Computed values

Rb2Na4Mn2O5 [P42/mnm] by PBE+U -> formation energy per atom -1.5 eV/atom
Au5HI4 [I4/mmm, no. 139] by r2SCAN+D3(BJ) -> calculated band gap 0.3 eV
CuTaS3 [Pnma, no. 62], -1.2% equibiaxial strain in (001) by PET-OMat-S+D3(BJ) (machine-learned potential) -> volume per atom 19 Å³ per atom [lab value: unstrained CuTaS3 (Pnma): volume = 19.80 Å³/atom (diffraction)]
AlN [P6_3/mmc, no. 194], +1.5% strain applied along the [11-20] axis by GGA-PBEsol -> a-axis lattice constant 2.841 Å, length of lattice vector c 4.861 Å, density 3.969 g/cm³, mean nearest-neighbour distance 2.031 Å, minimum distance from N to its nearest neighbors 2.031 Å, largest N–ligand distance in the first coordination shell 2.056 Å [lab value: unstrained AlN (2H, P63mc): density = 3.26 g/cm³]
fluorite-type AuGa2 by optB86b-vdW -> density of electronic states g(E) within roughly 0.2 eV on either side of the Fermi level 0.322 states/eV per atom, mean magnitude of the group velocity on the Fermi surface 11.19 10⁵ m/s, G_H 15.78 GPa, Hill-averaged Young's modulus 44.30 GPa, elastic stiffness coefficient c11 89.93 GPa, elastic stiffness coefficient c12 69.51 GPa
SiGe [Imm2], -1% biaxial strain in the (001) plane by GGA-PBE -> calculated band gap 0.0 eV [lab value: Si0.5Ge0.5 (alloy, amorphous): optical gap = 1.43 eV (film, hydrogenated a-Si,Ge:H, about 50 at.% Ge, magnetron sputtered, Tauc plot)]
Sn5O6 [P2_1/c, no. 14], +2.4% strain applied along the [001] axis by rev-vdW-DF2 -> volume per atom 18 Å³ per atom
SnSb2Te4, sheet, +1.6% biaxial strain in its plane by r²SCAN -> electron affinity χ 4.5 eV
ordered Hf0.25Zr0.5Ti0.25O2 [Cm, no. 8] by PET-OMat-S+D3(BJ) (machine-learned potential) -> volume per atom 14 Å³ per atom
Ta3MoS7Se [P3m1, no. 156] by PET-OMat-S (machine-learned potential) (remark: doubtful: it includes the strain energy of another functional's geometry) -> formation energy per atom -0.9 eV/atom
bcc Ti by GFN1-xTB (tight binding) -> volume per atom 18 Å³ per atom [lab value: volume = 17.68 Å³/atom (298 K, diffraction)]
CdHgH3F [Amm2, no. 38] by PBE+D3(BJ) -> density 6.571 g/cm³, mean nearest-neighbour distance 1.781 Å, a-axis lattice constant 3.724 Å, b-axis lattice constant 6.421 Å, length of lattice vector c 7.081 Å, average nearest-neighbor distance at the 6-coordinate Cd site 2.243 Å
Y2NiAlO6 [R-3], -1% biaxial strain in the (0001) plane by SevenNet-0 (machine-learned potential) -> E(ε) − E(0) 1.801 meV per atom, direction-averaged in-plane stress σ_ip (positive for tension) -2.660 GPa
KBiO2 [R-3m] by revPBE+D3(BJ) -> orientationally averaged effective hole mass (harmonic average) 2.281 m_0
ZrNb2MoN4 [Cm, no. 8] by GGA-PBE -> density of electronic states g(E) within roughly 0.2 eV on either side of the Fermi level 0.322 states/eV per atom
AgMn4O8 [R-3m, no. 166], +2.4% strain applied along the [11-20] axis by MACE-MPA-0 (machine-learned potential) -> E(ε) − E(0) -2.483 meV per atom, σ (uniaxial, tension positive) 2.536 GPa